When Ta7In [Fm-3m] is calculated with MS-B86bl, the formation energy is 0.19 eV per atom.
When A15 V$_3$Au ((001) biaxial strain, ε = +2.4%) is calculated with HSE, the energy relative to the unstrained cell is 23.95 meV/atom and the mean in-plane stress, positive in tension is 10.78 GPa.
We ran LDA on V$_2$Cr$_3$ [I4/mmm, #139] (biaxially strained by +1% in the (110) plane, cell otherwise fixed) and found that its density of states within about 0.2 eV of the Fermi level is 0.633 states/eV per atom, its energy relative to the unstrained cell is 4.026 meV/atom and its mean in-plane stress, positive in tension is 5.622 GPa.
When MgAg$_2$GeS$_4$ [I$\bar{4}$, #82] is calculated with LAK, the calculated smallest direct gap is 2.083 eV.
We ran GGA-PBEsol on InAlSb$_2$ [P3m1, #156] ((11$\bar{2}$0) biaxial strain, ε = +3%) and found that its volume is 33.0 Å³ per atom.
We ran HSE on Mg$_3$Pt$_2$Cu [P4/mmm, #123] and found that its calculated band gap is 0.00 eV.
We ran r2SCAN+D3(BJ)-ATM on MgAg2GeSe4 [I-4] (-0.8% uniaxial strain along [100]) and found that its calculated band gap is 1.03 eV.
We ran GGA-PBEsol on SrMg$_2$AsP [P3m1, #156] (superlattice period 1 + 1) and found that its bulk modulus is 54 GPa.
We ran WC on Au$_2$HgSnS$_3$Te [Cm, #8] and found that its formation energy is -0.09 eV per atom.
We ran GGA-PBEsol on PdCu$_3$ [I4/mmm, #139] and found that its density of states within about 0.2 eV of the Fermi level is 0.336 states/eV per atom, its mean Fermi velocity is 7.784 10⁵ m/s, its Drude plasma energy (mean over directions) is 7.041 eV, its Drude plasma energy (in the basal plane) is 6.821 eV, its Drude plasma energy (along c) is 7.462 eV and its resistivity times mean free path, ρλ (mean over directions) is 8.636 10⁻¹⁶ Ω m².
When GaAlNP [P2221] is calculated with GGA-PBEsol, the density of states within about 0.2 eV of the Fermi level is 0.092 states/eV per atom, the shear modulus (Hill average) is 62.98 GPa, the Young's modulus (Hill average) is 160.9 GPa, the Poisson's ratio (Hill average) is 0.278, the Vickers hardness (empirical estimate) is 9.510 GPa and the longitudinal speed of sound in a polycrystal is 7.241 km/s.
We ran SevenNet-0 (machine-learned potential) on MnP-type platinum monogermanide [Pnma, #62] ((100) biaxial strain, ε = +1.5%) and found that its lowest optical phonon at the zone centre (negative if imaginary) is 11.31 cm⁻¹.
We ran HISS on PtNiGe2Si2 [R-3m] (-1.2% uniaxial strain along [0001]) and found that its calculated band gap is 0.00 eV.
When BeTe [Fm-3m] is calculated with MACE-MPA-0 (machine-learned potential), the volume is 18.7 Å³ per atom.
We ran GGA-PBEsol on AgAlO$_2$ (silver aluminum oxide) [I$\bar{4}$2d, #122] and found that its lowest optical phonon at the zone centre (negative if imaginary) is 48.98 cm⁻¹, its mean lattice thermal conductivity at 300 K is 1.182 W/(m K), its lattice thermal conductivity across the c axis at 300 K is 1.222 W/(m K), its lattice thermal conductivity along the c axis at 300 K is 1.103 W/(m K) and its mean lattice thermal conductivity at 300 K with a single isotope of each element is 1.183 W/(m K).
We ran GFN1-xTB (tight binding) on Pb4Se2STe [Cmmm] and found that its volume is 26.1 Å³ per atom.
When RbLaAu2Br6 [R3] (on the lattice of RbLaIn2Br6) is calculated with HSEsol, the calculated band gap is 2.95 eV.
We ran PBEsol+DMFT on Ni$_9$Ga$_2$Ge [P$\bar{3}$m1, #164] and found that its largest lasting moment of a d shell in the paramagnet is 0.151 μB, its largest instantaneous moment of a d shell is 1.011 μB and its mass enhancement of the quasiparticles is 1.669.
We ran LDA on Cs2Ag2TiTe4 [C222] and found that its volume is 32.1 Å³ per atom.
When AuGeAs$_2$ [C2/m, #12] ((010) biaxial strain, ε = -0.75%) is calculated with r²SCAN, the density of states within about 0.2 eV of the Fermi level is 0.307 states/eV per atom, the mean Fermi velocity is 9.342 10⁵ m/s, the energy relative to the unstrained cell is 0.911 meV/atom and the mean in-plane stress, positive in tension is -1.044 GPa.
When Mg$_4$MnSe$_2$Te$_3$ [Imm2, #44] (with the lattice vectors of Cd$_4$MnSe$_2$Te$_3$) is calculated with r2SCAN+rVV10, the largest spin moment on one atom is 4.607 μB.
When Zr3SnO8 [Immm] is calculated with r²SCAN, the density is 5.658 g/cm³, the mean distance to the nearest neighbour is 2.084 Å, the lattice constant a is 6.499 Å, the lattice constant b is 6.836 Å, the lattice constant c is 6.876 Å and the mean distance from Sn to its 6 nearest neighbours is 2.080 Å.
When α-molybdenum ditelluride (+3% shear deformation between [1$\bar{1}$00] and [0001]) is calculated with r2SCAN+rVV10 (remark: without LO-TO splitting), the highest zone-center phonon is 293 cm⁻¹. Measurements on unstrained MoTe2 (P63/mmc) find a highest zone-centre phonon of 290 cm⁻¹ (micro-Raman).
We ran HSE on VCo$_3$Zn$_2$ [P4/mmm, #123] and found that its formation energy is 0.21 eV per atom.
We ran SevenNet-0 (machine-learned potential) on Ti7InN2 [Fm-3m] and found that its formation energy is -0.85 eV per atom.
When La$_3$Tl$_3$S$_3$TeSe$_2$ [Cm, #8] (+5.4% shear deformation between [100] and [010]) is calculated with GAM, the energy relative to the unstrained cell is 6.099 meV/atom and the shear stress is 1.052 GPa.
We ran HSE on In$_3$AlP$_2$Sb$_2$ [Cmm2, #35] (with the lattice vectors of In$_3$AlP$_2$As$_2$) and found that its calculated band gap is 1.08 eV.
When SnFe$_2$I$_6$ [C2/m, #12] is calculated with rVV10, the formation energy is -0.54 eV per atom.
We ran r²SCAN on C40 CrSi2 [P6222] (-2% biaxial strain in the (0001) plane) and found that its volume is 11.2 Å³ per atom. As measured, unstrained CrSi2 (P6422) has a volume of 12.02 Å³/atom (diffraction).
We ran HSE on CoGe (cobalt monogermanide) [Pnma, #62] ((010) biaxial strain, ε = -3%) and found that its calculated band gap is 0.00 eV. When unstrained CoGe (P213) is measured, the band gap is 0 eV (metallic, no gap).
We ran GGA-PBEsol on Cs$_4$Br$_2$IClF$_4$ [Amm2, #38] and found that its formation energy is -1.91 eV per atom.
When RhSn$_2$ [I4/mcm, #140] ((001) biaxial strain, ε = +2%) is calculated with PBEsol+DMFT, the largest lasting moment of a d shell in the paramagnet is 0.031 μB, the largest instantaneous moment of a d shell is 1.166 μB and the mass enhancement of the quasiparticles is 1.065.